Calculated properties

Within PBE+D3(BJ), WMoS3Se (space group P3m1) (-1.5% biaxial strain in the (0001) plane) (remark: without LO-TO splitting) is found to have a highest-frequency Γ mode without LO–TO splitting of 448 1/cm. LN-type ZnSnO3 was studied in LDA+U, where its calculated band gap Eg equals 1.58 eV. In experiments on it, the band gap is 3.4 eV. NbPtS4 (space group P2/m) (at 2 GPa) was studied in DFT-LDA, where its calculated band gap Eg equals 0.00 eV. Within r2SCAN meta-GGA, polydymite (Ni3S4) is found to have a near-Fermi-level density of states (DOS, window half-width ≈ 0.4 eV) of 0.515 states/eV per atom. Within r2SCAN meta-GGA, LaScO3 (space group P3m1) is found to have an electron band mass of 1.76 m0. HfZrSi2 (space group P21/c) was studied in PET-MAD-S 1.6 (machine-learned potential), where its atomic volume equals 17.3 Å^3/atom. Within PBE+U, RbInMn2F10 (space group Pmma) is found to have a magnetization M of 0.57 μB/atom. Within DFT (PBEsol), TaBi2SbO10 (space group P4mm) (external pressure of 1.5 GPa) is found to have a calculated band gap Eg of 0.00 eV. hcp Mg (space group P63/mmc) was studied in DFT-LDA, where its near-Fermi-level density of states (DOS, window half-width ≈ 0.2 eV) equals 0.383 states/eV per atom and its avg. Fermi velocity vF equals 10.55 10⁵ m/s. Within DFT (PBEsol), Y2Ti2O5Se2 (space group I4/mmm) (at 4 GPa) is found to have an atomic volume of 14.9 Å^3/atom. Within DFT (PBE), HgGeSe2 (space group Pmn21) ((001) in-plane biaxial strain of +2.4%, no out-of-plane cell relaxation) (remark: doubtful: it relaxed to a cell whose proportions differ from the given one's by over 8%) is found to have a calculated smallest direct gap of 0.509 eV. HfSnSe4 (space group C2/m) ((100) in-plane biaxial strain of +1.2%) was studied in r²SCAN+rVV10, where its calculated smallest direct gap equals 0.973 eV. FeAu7 (space group I4/mmm) (+2% strain along the [110] axis, no transverse cell relaxation) was studied in DFT (PBEsol), where its calculated band gap Eg equals 0.00 eV. Within r2SCAN meta-GGA, AlGaO3 (space group R32) (remark: doubtful) is found to have a harmonic mean of the directional hole effective masses of 1.492 m0. La2CuAl (space group P4/mmm) was studied in DFT (PBE), where its atomic volume equals 26.0 Å^3/atom. Within r2SCAN meta-GGA, LaCrGe3 (space group P63/mmc) (moments aligned ferromagnetically) is found to have a near-Fermi-level density of states (DOS, window half-width ≈ 0.2 eV) of 0.405 states/eV per atom, a near-EF spin polarization of 35.91 % and a maximum site-projected spin moment of 2.389 μ_B. When LaCrGe3 (hexagonal BaNiO3-type, P63/mmc) is measured, the ordered moment is 1.25 μB (for Cr).